Calculated properties

CdUO₄ (space group R3̄m, rhombohedral), Tl dopant on a Cd site (Tl(Cd)), 1 in 4 by PBEsol (remark: doubtful: the moment doesn't fit the electron count, so bands are partly filled on this k-mesh) -> total magnetic moment per cell 0.834 Bohr magnetons, largest local magnetic moment (spin contribution) 0.159 Bohr magnetons
La3PdGa3Ge2 (space group P-62m) by r2SCAN -> lattice parameter a 7.332 Å, c-axis lattice parameter 4.406 Å
In₂Ti₃ (space group R3̄m, rhombohedral), (101̄1) facet, 3.9 Å film by PBEsol+DMFT -> largest persistent d-electron local moment in the paramagnet 0.590 Bohr magnetons, maximum instantaneous local moment of a d shell 1.772 Bohr magnetons, m*/m_band 1.550
TiSr₂O₃F₂ (space group P4/nmm, tetragonal), vanadium dopant on a Ti site, 12.5% V by PBEsol -> calculated gap between the highest occupied and lowest unoccupied levels 0.172 eV
PbCdZn2Se4 (space group I-4), (100) surface, 9.2 Å film by HISS -> calculated energy gap 3.11 eV
PtSn₂Se₆ (space group R3̄, rhombohedral) by LDA (remark: doubtful: it relaxed to a cell whose proportions differ from the given one's by over 8%) -> calculated energy gap 0.09 eV
AgPbSeF (space group P4/nmm), (101) surface, 11.2 Å film by HSE06 -> calculated Eg^dir 1.818 eV
Ga7Al3 (space group P-1), neutral Ga vacancy (site 1 of 4), 30-atom cell, Ga-rich by HSE06 (remark: doubtful: it includes the strain energy of another functional's geometry) -> defect formation enthalpy ΔHf -0.03 eV
In₂NiCa (space group Cmcm, orthorhombic) by PBEsol+DMFT -> largest persistent d-electron local moment in the paramagnet 0.044 Bohr magnetons, maximum instantaneous local moment of a d shell 0.931 Bohr magnetons, m*/m_band 1.105
Ti5Zn4Al (space group P4/mmm) by HSE06 -> magnetization M 0.47 μB per atom
In₂AuTi (space group P4/mmm, tetragonal), Cd dopant on an In site (Cd(In)), 1 in 16 by HSE06 -> density of states within about 0.4 eV of the Fermi energy 0.466 states/eV per atom
TiN₃Cl₃ (space group P1̄, triclinic) by optB86b-vdW -> calculated largest eigenvalue gap in the neighborhood of the Fermi level 2.286 eV, calculated gap between the highest occupied and lowest unoccupied levels 2.286 eV
6R-TaSe2 (space group R3m), As substituting for Se (site 1 of 4), 1 in 16 by PET-OMat-S (machine-learned potential) (remark: doubtful: it includes the strain energy of another functional's geometry) -> ΔE_sub 1.16 eV
SrBaGeO₄ (space group P2₁/m, monoclinic), neutral O interstitial (Oᵢ), 28-atom cell, from the pure elements by r2SCAN -> defect formation enthalpy ΔHf 0.78 eV
TlK₂Cl₃ (space group Immm, orthorhombic), (0 0 1) facet, 6.7 Å film by HSE06 -> ⟨dNN⟩ 3.153 Å, separation of the film's two opposite outermost atomic planes 4.543 Å, shortest nearest-neighbor distance 3.105 Å
Sr2AuGa4Ge3 (space group P-4m2), Cd substituting for Au, 1 in 4 by HSEsol -> density of states within about 0.4 eV of the Fermi energy 0.268 states/eV per atom
paraelectric barium monoaluminate by r²SCAN+rVV10 -> calculated largest eigenvalue gap in the neighborhood of the Fermi level 4.426 eV, calculated gap between the highest occupied and lowest unoccupied levels 4.426 eV; vs experiment: BaAl2O4 (P63): optical gap = 6.5 eV (roughly, at 10 K, by ultraviolet excitation spectroscopy, on a powder)
VMo₂WTe₈ (space group P3m1, trigonal) by r²SCAN+rVV10 -> lattice parameter a 3.555 Å, c-axis lattice parameter 28.26 Å
Ga₅InTe₃Se₃ (space group Cm, monoclinic) by rVV10 -> hole effective mass mh* harmonically averaged over directions 0.192 mₑ, G_VRH 14.90 GPa, E_Hill 37.56 GPa, Poisson's ratio (Voigt–Reuss–Hill average) 0.261
CoMoP (space group Pnma, orthorhombic), (1 0 0) facet, 5.7 Å film by HISS (remark: doubtful: it includes the strain energy of another functional's geometry) -> specific surface energy 3.43 J/m^2
Y₈C₃NSe₄ (space group R3̄m, rhombohedral), Te dopant on a Se site (Te(Se)) (site 1 of 2), 1 in 8 by MS-B86bl (remark: doubtful: it includes the strain energy of another functional's geometry) -> ΔE_sub 1.43 eV
CdPb₂SeTe₂ (space group Imm2, orthorhombic), (0 1 0) facet, 9.3 Å film by LDA (remark: doubtful: it includes the strain energy of another functional's geometry) -> specific surface energy 0.30 J/m^2
SnLa₄SbSe₂ (space group P2/m, monoclinic), neutral vacant Sn site (Va(Sn)), 32-atom cell, from the pure elements by optPBE-vdW (remark: doubtful: it includes the strain energy of another functional's geometry) -> defect formation enthalpy ΔHf 2.51 eV
Al₂GaN₂P (space group P3m1, trigonal), (112̄0) facet, 10.0 Å film by HISS (remark: doubtful: it includes the strain energy of another functional's geometry) -> specific surface energy 0.65 J/m^2